Computed values

FeAl6Ge2 [P-62m]; PET-OMat-S (machine-learned potential); single-crystal elastic constant C44 18.55 GPa; Poisson's ratio (Voigt–Reuss–Hill average) 0.375; v_L (polycrystal) 5.102 km/s; transverse sound velocity v_t of the polycrystalline aggregate 2.280 km/s; θ_D from elastic constants 302.9 K
Ir2NiGa [Fm-3m], Pt substituting for Ir, 1 in 16; OFR2; DOS within ~0.4 eV of E_F 0.840 states/eV per atom; spin polarization near E_F -34.67 %; net magnetic moment of the simulation cell (spin only) 13.1 μ_B; maximum spin magnetic moment on a single atom 0.910 μ_B
Be2La2O5 [C2/c]; DFT (PBEsol); calculated widest gap in the density of states around E_F 3.921 eV; calculated HOMO-LUMO gap 3.921 eV
Zr3Zn3N [#227], Ga_Zn center (12-fold site), sublattice concentration 1/12; hybrid DFT (HSE06); DOS within ~0.4 eV of E_F 0.505 states/eV per atom
Ga4Al2P3Sb2As [#146]; DFT (r2SCAN); CBM effective mass 0.20 m₀
TiTaCo2 [#123]; MS0; calculated band gap 0.00 eV
LaCoC(010) surface [#14], 12.5-Å-thick slab; DFT (PBEsol); DOS within ~0.2 eV of E_F 0.526 states/eV per atom
tetragonal sodium tetrathioantimonate [#114]; r2SCAN+D3(BJ)-ATM; volume 22.6 Å³/atom [measured: volume = 23.39 Å³/atom (diffraction)]